Simulation summary

In experiments on unstrained Si3N4 (P31c), the optical gap is 5.6 eV (powder, diffuse reflectance edge). When Si₃N₄ in P31c, #159 (on the lattice of Ge3N4) is calculated with RPBE, the computed smallest direct gap is 3.335 eV.
When PbCdSeTe in P3m1 is calculated with PET-OMat-S (machine-learned potential), the elastic constant C44 is 2.09 GPa, the Poisson's ratio (Hill average) is 0.451, the longitudinal speed of sound in a polycrystal is 2.532 km/s, the transverse speed of sound in a polycrystal is 0.757 km/s and the elastic Debye temperature is 75.87 K.
We ran DFT-LDA on InAlO₃ in R3, #146 (+0.75% biaxial strain in the (0001) plane) and found that its volume is 11 Å³ per atom.
When BiScO₃ in R3c, #161 (on the lattice of BiFeO3) is calculated with DFT (PBE), the mean distance to the nearest neighbour is 2.092 Å and the mean distance from the Sc site to its 6 nearest neighbours is 2.079 Å.
When RhCuAl₂ in C2/m, #12 is calculated with DFT (PBEsol), the density of states within about 0.2 eV of the Fermi level is 0.347 states/eV per atom and the mean Fermi velocity is 6.992 10⁵ m/s.
When HgSiN2 in Pna21 (at 2.5 GPa) is calculated with DFT (PBE), the enthalpy relative to the I-42d structure is 6.08 meV/atom.
We ran AM05 on a sheet of InSe and found that its lowest optical phonon at the zone centre (negative if imaginary) is 36.10 cm⁻¹.
We ran PW91 on NiAgAl₂ in R3m, #160 (+1.5% biaxial strain in the (0001) plane) and found that its density of states within about 0.2 eV of the Fermi level is 0.516 states/eV per atom, its mean Fermi velocity is 5.263 10⁵ m/s and its mean in-plane stress, positive in tension is 2.728 GPa.
We ran vdW-DF-C09 on Bi₂RuGaO₆ in P4/mmm, #123 (at 8 GPa) and found that its density of states within about 0.2 eV of the Fermi level is 0.422 states/eV per atom, its spin polarisation near the Fermi level is -4.29 % and its largest spin moment on one atom is 0.469 μB.
When HfVO₄ in P4̄m2, #115 is calculated with MACE-MPA-0+D3(BJ) (machine-learned potential) (remark: without LO-TO splitting), the highest zone-center phonon frequency is 650 cm⁻¹.
We ran SevenNet-0+D3(BJ) (machine-learned potential) on MgMnS₂ in P4̄m2, #115 and found that its formation energy is -1.1 eV per atom.
When alpha-SnO in P4/nmm, #129 (+0.5% biaxial strain in the (001) plane) is calculated with DFT-LDA, the lowest optical phonon at the zone centre (negative if imaginary) is 113.1 cm⁻¹.
When Ac₂ZnSn in Fm3̄m, #225 is calculated with DFT (PBEsol), the volume is 31 Å³ per atom.
We ran PBE+D3(BJ) on Mo₄S₂Se₃Te₃ in Pm, #6 (+0.75% uniaxial strain along [100]) and found that its volume is 21 Å³ per atom.
We ran DFT (PBE) on a two-dimensional structure of VSeTe (+3% uniaxial strain along a shortest lattice vector) (remark: doubtful: the gap is so narrow that the bands may be inverted) and found that its hole mass (harmonic mean over directions) is 0.907 m_e.
We ran PET-OMat-S (machine-learned potential) on Co₂Mn in I4/mcm, #140 (remark: without LO-TO splitting) and found that its highest zone-center phonon frequency is 333 cm⁻¹.